Computed values

Calculations on NbN [I41md] (-1.5% biaxial strain in the (001) plane) with PET-OMAD-S (machine-learned potential) (remark: without LO-TO splitting) yield a highest zone-center phonon frequency of 577 cm-1.
With MACE-MPA-0 (machine-learned potential), we obtain for NaLaRu2O6 [Amm2, no. 38] (biaxial ε_∥ = +1%, (001) plane) a volume of 12.2 Å³/atom.
Calculations on rhombohedral Hg with PBEsol (remark: doubtful: the cell is unstable against strain in DFT) yield an elastic constant C11 of 30.21 GPa, an elastic constant C12 of 35.58 GPa, an elastic constant C13 of 32.06 GPa, an elastic constant C33 of 34.99 GPa and an elastic constant C44 of -3.51 GPa. Experimentally, Hg (R-3m) has a C11 of 36 GPa (rhombohedral, single crystal, 83 K), a C12 of 28.9 GPa (rhombohedral, single crystal, 83 K, adiabatic), a C13 of 30.3 GPa (rhombohedral, single crystal, 83 K, adiabatic), a C33 of 50.5 GPa (rhombohedral, single crystal, 83 K, adiabatic) and a C44 of 12.9 GPa (rhombohedral, single crystal, 83 K).
With TPSS, we obtain for HfZrTiN3 [Imm2, no. 44] (biaxial ε_∥ = +1.5%, (001) plane) a density of states within about 0.2 eV of the Fermi level of 0.385 states/eV per atom.
Calculations on LaMn2Si2 [I4/mmm, no. 139] (+4.5% [110] uniaxial strain) with MACE-MPA-0 (machine-learned potential) yield a volume of 17.8 Å³/atom. Measurements on unstrained LaMn2Si2 (I4/mmm) find a volume of 17.96 Å³/atom (diffraction).
With rigid-ion Morse (force field), we obtain for BaZrO3 [I4/mcm, no. 140] (-1% [001] uniaxial strain) (remark: doubtful) a volume of 14.7 Å³/atom. Measurements on unstrained BaZrO3 (Pm-3m) find a volume of 14.73 Å³/atom (diffraction).
Calculations on ordered CdSiS1.5Te1.5 [C2/m, no. 12] with r2SCAN+rVV10 (remark: doubtful: it includes the strain energy of another functional's geometry) yield a formation energy of -0.25 eV/atom.
With r²SCAN, we obtain for WS3 [Pm-3m, no. 221] (biaxial ε_∥ = -1.2%, (111) plane) a lattice constant a of 4.652 Å, a density of 4.622 g/cm³, a mean distance to the nearest neighbour of 2.326 Å, a shortest distance from W to its first shell of neighbours of 2.326 Å, a longest distance from W to its first shell of neighbours of 2.326 Å and a strain normal to the (111) plane of 1.437 %.
Calculations on MnZnTe2 [R-3m, no. 166] (+0.8% [0001] uniaxial strain) with PBEsol yield a volume of 22.2 Å³/atom.
Calculations on Co3Ir [Pmm2, no. 25] with PBEsol yield a density of 13.35 g/cm³, a mean distance to the nearest neighbour of 2.496 Å, a lattice constant a of 2.575 Å, a lattice constant b of 4.069 Å, a lattice constant c of 4.381 Å and a mean distance from the Co site to its 12 nearest neighbours of 2.530 Å.
With PBE, we obtain for AgGaSSe [Pc, no. 7] (ordering with P1 symmetry, 50% of pairs unlike) a mean electron effective mass of 0.08 m_e.
Calculations on EuIr3Ga2 [P6/mmm] with PBE+U yield a largest spin moment on one atom of 6.680 μB.
With PBEsol, we obtain for SnGeSiN4 [Pm, no. 6] a lattice constant a of 7.912 Å, a lattice constant b of 3.130 Å, a lattice constant c of 7.951 Å, a density of 5.181 g/cm³, a mean distance to the nearest neighbour of 1.834 Å and a β of the conventional cell of 116.3 °.
Calculations on Pb3SnTi2O9 [Cmmm, no. 65] with LDA yield a calculated smallest direct gap of 2.303 eV.
With SevenNet-l3i5 (machine-learned potential), we obtain for Li3Bi2PS6 [P-3m1] a formation energy of -0.58 eV/atom.
Calculations on Na2CuClBr2 [P3m1] with PET-OMAD-S (machine-learned potential) yield a formation energy of -1.17 eV/atom.
Calculations on Zr3C2 [P63/mmc, no. 194] with SCAN (remark: doubtful: it includes the strain energy of another functional's geometry) yield a formation energy of -0.87 eV/atom.
With PBE, we obtain for Sr2Co5Cd5 [P-6m2, no. 187] a spin polarisation near the Fermi level of -57.74 % and a largest spin moment on one atom of 1.714 μB.
With HSE06, we obtain for ordered AlSb0.25As0.75 [P-43m, no. 215] a calculated band gap of 1.41 eV.
With LDA, we obtain for AuBiCl4 [Cmmm] (remark: doubtful: it includes the strain energy of another functional's geometry) a formation energy of -0.76 eV/atom.
Calculations on W2MoSi6 [C222, no. 21] (biaxial ε_∥ = -1%, (001) plane) with PBE yield a volume of 13.5 Å³/atom.
With PBEsol, we obtain for ScAlO3 perovskite [Pnma] (+1.5% uniaxial strain along [001]) a longest distance from Al to its first shell of neighbours of 1.911 Å and a mean transverse strain of -0.389 %.
With GFN1-xTB (tight binding), we obtain for Mo6PbS8 [R-3] a volume of 19.8 Å³/atom. In experiments on it, the volume is 18.63 Å³/atom (diffraction).
Calculations on Zn2SSe [P3m1] (+2% biaxial strain in the (11-20) plane) with GLLB-SC yield a calculated smallest direct gap of 2.229 eV.